Calculated properties

cristobalite-type boron phosphate [#82], Si substitutional on P, 1 in 5 by HSEsol => calculated maximum gap around the Fermi energy 7.785 eV, calculated electronic gap between occupied and empty levels 0.568 eV, net spin magnetization integrated over the cell 1 Bohr magnetons, largest atomic spin magnetic moment 0.202 Bohr magnetons
trigonal Bi3TeSe2 [#156], neutral Se-on-Bi antisite defect (site 6 of 6), 36-atom cell by rev-vdW-DF2 => calculated maximum gap around the Fermi energy 0.284 eV, calculated electronic gap between occupied and empty levels 0.000 eV
rhombohedral ordered Sc0.5In0.5N [#166], Ti substitutional on In, under +1.6% of biaxial strain in the (0001) plane ({111} on the underlying cubic axes), 14.3% Ti by HSE => calculated maximum gap around the Fermi energy 2.007 eV, calculated electronic gap between occupied and empty levels 0.000 eV
rhombohedral ordered PbS0.5Te0.5 [#166] by revPBE => calculated maximum gap around the Fermi energy 0.535 eV, calculated electronic gap between occupied and empty levels 0.535 eV
rhombohedral ZnMg6S7 [#166], Al substitutional on Mg (site 2 of 3), 5.56% Al by B3LYP (remark: doubtful) => calculated maximum gap around the Fermi energy 2.502 eV, net spin magnetization integrated over the cell 0.499 Bohr magnetons, largest atomic spin magnetic moment 0.049 Bohr magnetons
trigonal Be2MgAs2 [#164] by HSE06@PBE => calculated maximum gap around the Fermi energy 0.972 eV, calculated electronic gap between occupied and empty levels 0.972 eV
orthorhombic ordered Ge0.5Si0.5O2 [#65], neutral Ge monovacancy, 24-atom cell by GGA-PBE (remark: doubtful) => calculated maximum gap around the Fermi energy 3.125 eV
α-AgGaO2 [R-3m] by PBE0@PBE => calculated maximum gap around the Fermi energy 2.602 eV, calculated electronic gap between occupied and empty levels 2.602 eV; vs measured: band gap = 2.5 eV (3-layer polytype, powder, diffuse reflectance)
monoclinic ordered MgSn0.5Si0.5As2 [#5], under -3% of biaxial strain in the (110) plane by HSE06@PBE => calculated maximum gap around the Fermi energy 1.797 eV, calculated electronic gap between occupied and empty levels 1.797 eV
orthorhombic tin monoselenide [#62] by HSE06@PBE => calculated maximum gap around the Fermi energy 1.069 eV, calculated electronic gap between occupied and empty levels 1.069 eV; vs measured: band gap = 0.89 eV (orthorhombic (GeS-type, Pnma), single crystal, 300 K, optical absorption)
orthorhombic silver aluminium selenide [#24], Hg substitutional on Ag, under -1.5% of biaxial strain in the (100) plane, 1 in 8 by GGA-PBE => calculated maximum gap around the Fermi energy 0.777 eV, calculated electronic gap between occupied and empty levels 0.000 eV; vs measured: undoped AgAlSe2 (I-42d): band gap = 2.55 eV
phosphorus, free-standing 2D crystal by GGA-PBEsol => calculated maximum gap around the Fermi energy 1.872 eV, calculated electronic gap between occupied and empty levels 1.872 eV